First-principles data

Crystal	Symmetry	Case	Functional	Remark	Result	measured
Li1 O2 Rb1 Zn1	#156	on the lattice of KLiZnO2	DFT-PBEsol	-	total (electronic + ionic) dielectric constant 9	-
Cd2 Hg1 Mg1 Te4	#121	-	DFT-HSE06	-	computed minimum vertical band gap 1.529 eV	-
Ge3 Lu4 O14 Si1	#166	-	DFT-PBEsol	-	elastic Debye temperature θD 590.1 K	-
Ca1 Mo2 O4	#63	-	DFT-PBEsol	-	computed E_gap 0.0 eV	-
Hf2VS3Se3	P3m1	on the lattice of Hf2SnS3Se3	vdW-DF-C09	-	density of states within about 0.2 eV of the Fermi energy 0.479 states/eV per atom; spin polarization near EF 83.50 %; maximum local spin moment 1.498 μ_B	-
Ga6 In1 P4 Sb3	#8	on the lattice of InGa6As4Sb3	DFT-r2SCAN	-	nearest-neighbor distance averaged over all atoms 2.487 Å; P-site bond length averaged over the 4 nearest neighbours 2.488 Å	-
Cr1 Ni4	#87	-	BEEF-vdW	-	stiffness matrix element C33 284.5 GPa; stiffness matrix element C44 141.3 GPa; Hill-averaged Poisson ratio 0.300; vL (polycrystal) 6.235 km s⁻¹; S-wave velocity of the polycrystalline material 3.333 km s⁻¹; elastic Debye temperature θD 498.4 K	-
Be4 O3 S1	#38	-1% biaxial strain in the (001) plane	DFT-r2SCAN	without LO-TO splitting	highest-frequency Γ mode without LO–TO splitting 922 cm^-1	-
Ag3 F1 O4 S1	#215	-	HISS	without LO-TO splitting	highest-frequency Γ mode without LO–TO splitting 1133 cm^-1	-
Ga5NAs4	I-4	-	GFN1-xTB (tight binding)	-	bulk modulus B0 62 GPa	-
ordered ZnS0.25Se0.75	#156	-	Stillinger-Weber (force field)	-	atomic volume 22 Å³ per atom	-
Pt1 Si2	#225	-	SCAN	-	density of states within about 0.2 eV of the Fermi energy 0.230 states/eV per atom	-
GeSi7	Pmm2	+1% uniaxial strain along [001]	Tersoff (force field)	-	atomic volume 20 Å³ per atom	-
Cu2 Y1 Zr1	#38	-	DFT-r2SCAN	-	formation energy per atom -0.1 eV/atom	-
H1 Rh1 S2	#31	-1% biaxial strain in the (010) plane	BEEF-vdW	-	frequency of the lowest Γ-point optical mode (negative values denote imaginary frequencies) 84.27 cm^-1	-
CuZn2AlS4	I-42m	-	optB88-vdW	-	formation energy per atom -1.0 eV/atom	-
LiAgIn2Se4	I-4	-	DFT-r2SCAN	-	direction-averaged hole mass mh (harmonic mean) 0.452 m0; maximum phonon frequency at Γ (simulation cell) 322.2 cm^-1	-
Al2 Cu1 Li1 Se4	#121	-	PET-OMat-S (machine-learned potential)	-	bulk modulus B0 51 GPa	-
bismuthinite (bismuth sulphide)	#62	-	rVV10	-	atomic volume 26 Å³ per atom	volume = 25.35 Å³/atom (diffraction)
RuO4	I-42m	at 6 GPa	vdW-DF3-opt2	-	atomic volume 12 Å³ per atom	-
As1 Ru1 Ta1	#216	+3% biaxial strain in the (111) plane	DFT-HSE06	-	computed minimum vertical band gap 1.181 eV	-
Ca1 Mg1 Se2	#166	-	SevenNet-l3i5 (machine-learned potential)	-	formation energy per atom -1.6 eV/atom	-
In1 N7 Sc5 Y1	#160	-	DFT-r2SCAN	-	direction-averaged hole mass mh (harmonic mean) 0.406 m0	-
C6 Ge1 Si5	#115	-	DFT-PBEsol	without LO-TO splitting	highest-frequency Γ mode without LO–TO splitting 922 cm^-1	-